How well do first-principles methods describe KCo2In9 (P6/mmm)?

Lattice constant a. Experiment gives 8.791 Å (293 K, diffraction). Calculations give 8.703 Å with DFT-PBEsol, 8.759 Å with DFT-r2SCAN and 8.871 Å with DFT-PBE.

Volume. Experiment gives 23.63 Å³/atom (293 K, diffraction). Calculations give 24.36 Å³/atom with DFT-PBE, 24.6 Å³/atom with MACE-MPA-0 (machine-learned potential), 24.11 Å³/atom with optB88-vdW, 26.16 Å³/atom with vdW-DF, 22.82 Å³/atom with DFT-PBEsol, 22.24 Å³/atom with DFT (LDA), 23.39 Å³/atom with DFT-r2SCAN, 23.38 Å³/atom with PET-MAD-S 1.6 (machine-learned potential) and 22.97 Å³/atom with r²SCAN+rVV10.

Lattice constant c. Measurements give 4.236 Å (293 K, diffraction). Calculations give 4.29 Å with DFT-PBE, 4.236 Å with DFT-r2SCAN and 4.183 Å with DFT-PBEsol.